DFT results

1. potarite (PdHg) in P4/mmm, In substituting for Hg, 1 in 16: r²SCAN lattice constant a 3.053 Å, lattice constant c 3.789 Å, mean distance from the doped site to its 12 nearest neighbours 2.908 Å, change in volume per atom -0.049 %
2. Ga3AlP3As in R3m, neutral Ga vacancy (site 2 of 3), 32-atom cell: PBEsol+D3(BJ) (remark: doubtful) net spin moment of the cell 0.049 μB, largest spin moment on one atom 0.009 μB
3. orthorhombic TiSi in Cmmm, orthorhombic, (100) surface, 10.9 Å thick film: GGA-PBEsol mean distance to the nearest neighbour 2.614 Å, distance between the film's outermost nuclei 9.127 Å, shortest distance between two atoms 2.593 Å
4. TaCo2Cu in P3m1, (11-20) surface, 5.3 Å film: r²SCAN density of states within about 0.2 eV of the Fermi level 0.746 states/eV per atom, spin polarisation near the Fermi level -42.78 %, largest spin moment on one atom 1.954 μB
5. NbCo2Al in P4/mmm, (110) surface, 3.9 Å film: GGA-PBEsol density of states within about 0.2 eV of the Fermi level 0.996 states/eV per atom
6. rhombohedral InAlAsSb in R3m, rhombohedral, (11-20) surface, 4.4 Å thick film: GGA-PBE calculated smallest direct gap 1.638 eV
7. trigonal WSSe in P-3m1, trigonal, 2D form, 3-layer-thick film: r²SCAN+D3(BJ) (remark: doubtful) electron affinity 4.24 eV
8. rhombohedral ReAg2Cl6 in R-3, rhombohedral, 2D form, 1L nanosheet: GGA-PBE calculated band gap 0.89 eV
9. YHg in Pm-3m, (110) surface, 13.0 Å film: PET-MAD-S 1.6 (machine-learned potential) surface energy 1.06 J/m2
10. monoclinic Sn2S3Se in Cm, monoclinic, 2D form, 3-layer-thick film: PBE+D3(BJ) (remark: doubtful) mean electron effective mass 0.40 m_e
11. monoclinic NiAl5 in P2/m, monoclinic: LDA (remark: doubtful: it includes the strain energy of another functional's geometry) formation energy -0.15 eV/atom
12. monoclinic W4S7Se in Cm, monoclinic: PBE+D3(BJ) lattice constant a 25.07 Å, lattice constant b 3.169 Å, lattice constant c 5.486 Å
13. rhombohedral Ta2VB6 in R-3m, rhombohedral, neutral interstitial B, relative to the pure elements, supercell of 36 atoms: GGA-PBE formation energy 5.42 eV
14. trigonal Cd2ZnTe3 in P3m1, trigonal, (11-20) surface, 4.6 Å thick film: AM05 (remark: doubtful: it includes the strain energy of another functional's geometry) surface energy 0.19 J/m2
15. B2NAs in C2/m, (010) surface, 5.2 Å film: GGA-PBE electron affinity 4.96 eV
16. MnSb2F12, Sn-for-Sb substitution in a sheet, 16.7% Sn doping: r²SCAN (remark: doubtful) ionization energy 8.91 eV
17. half-Heusler TiPtSn, neutral O interstitial, relative to the pure elements, supercell of 24 atoms: r²SCAN formation energy -0.48 eV
18. rhombohedral Sn2GeSi in R3m, rhombohedral: GGA-PBE lattice constant a 4.342 Å, lattice constant c 21.25 Å, density 4.854 g/cm³, mean distance to the nearest neighbour 2.645 Å, shortest distance between two atoms other than H 2.631 Å
19. monoclinic MgCd2ZnTe4 in Cm, monoclinic: PET-OMat-S (machine-learned potential) shear modulus (Hill average) 14.22 GPa, Young's modulus (Hill average) 37.69 GPa, Poisson's ratio (Hill average) 0.326, longitudinal speed of sound in a polycrystal 3.310 km/s, transverse speed of sound in a polycrystal 1.683 km/s, elastic Debye temperature 173.2 K
20. SnAu2Ag4In5 in Cm: GGA-PBE volume 22.2 Å³/atom
21. B1 NaH, (110) surface, 11.9 Å thick film: HSE calculated band gap 3.74 eV
22. cuprite (Cu2O), (111) surface, 10.0 Å thick film: HSE03 calculated band gap 1.57 eV; vs measured: bulk Cu2O (cubic, Pn-3m): band gap = 2.17 eV (298 K)
23. cubic CuS2 in Pa-3, cubic: GGA-PBEsol lattice constant a 5.720 Å; vs measured: a = 5.79 Å (pyrite, synthesized under high pressure)
24. δ-TiN, (110) surface, 10.5 Å thick film: rVV10 work function 3.50 eV; vs measured: TiN (Fm-3m): work function = 4.5 eV (approximate value)
25. monoclinic GeSiO4 in C2, monoclinic, N-for-O substitution (site 2 of 5), 12.5% N doping: HSE (remark: doubtful) calculated widest gap near the Fermi level 2.945 eV
26. tetragonal ZrTaC2 in P4/mmm, tetragonal, neutral antisite Zr on the Ta sublattice, relative to the pure elements, supercell of 32 atoms: PET-OMat-S (machine-learned potential) formation energy -0.64 eV
27. Fe2CoAl in P4/mmm: GGA-PBEsol formation energy -0.13 eV/atom
28. monoclinic In2Ga6Te2SbSe5 in Pm, monoclinic, closely spaced dopants: PBE+D3(BJ) shortest distance between the two Sb atoms 3.917 Å
29. beta-MoSi2 in P6222, (0001) surface, 8.8 Å film: LDA surface energy 2.37 J/m2
30. monoclinic SnMoS4 in Cm, monoclinic, 2D form, 1L nanosheet: LDA density of states within about 0.2 eV of the Fermi level 0.356 states/eV per atom
31. 1T-SnSe2 in P-3m1: PBEsol0 calculated widest gap near the Fermi level 1.810 eV, calculated gap between filled and empty levels 1.810 eV; vs measured: band gap = 1.0 eV (1T layered hexagonal (trigonal), optical absorption)
32. orthorhombic SrBiO2I in Cmcm, orthorhombic, (100) surface, 8.8 Å thick film: GGA-PBE electron affinity 4.54 eV